Calculated properties

intermetallic CoCu5Al4 in P3m1 by PBEsol -> volume 12.9 Å³ per atom
molybdenum platinum boride (Mo3PtB4) in Pmmm, under uniaxial strain of +0.5% in the [100] direction by PBEsol -> calculated band gap 0.00 eV
CrCu3 in Pmmn, +2% biaxial strain in the (001) plane, other dimensions held by PBEsol (remark: doubtful) -> energy relative to the unstrained cell 8.759 meV/atom
platinum aluminum germanide (Pt4Al5Ge) in Cmmm by rMS-RPBEl -> density of states within about 0.2 eV of the Fermi level 0.295 states/eV per atom
Mn2Pt5Co in P3m1, +3% biaxial strain in the (0001) plane by PBEsol -> density of states within about 0.2 eV of the Fermi level 1.212 states/eV per atom, spin polarisation near the Fermi level 25.39 %, largest spin moment on one atom 3.638 μB, mean in-plane stress, positive in tension 8.377 GPa
Sr2CaPBi in P4/mmm by PBEsol -> formation energy -0.94 eV per atom
zirconium oxide (Zr5O8) in R-3m by WC -> calculated band gap 0.00 eV
Ca2Mg2SiGe in Pmc21 by MACE-MPA-0 (machine-learned potential) -> volume 23.1 Å³ per atom
intermetallic CrCoPt6 in P4mm, under biaxial strain of +2% in the (001) plane, other dimensions fixed by r²SCAN -> net magnetic moment 0.00 μB per atom
yttrium rhodium phosphide (YRh2P2) in P4/nmm by LDA -> calculated band gap 0.00 eV
intermetallic NbPt2Co in P4/mmm by PBEsol -> density 15.88 g/cm³, mean distance to the nearest neighbour 2.695 Å, lattice constant a 3.811 Å, lattice constant c 3.903 Å, mean distance from the Pt site to its 12 nearest neighbours 2.717 Å
ε-Ti2N in P42/mnm, +2.4% biaxial strain in the (100) plane by LDA -> volume 12.1 Å³ per atom [measured: unstrained Ti2N (P42/mnm): volume 12.37 Å³/atom (diffraction)]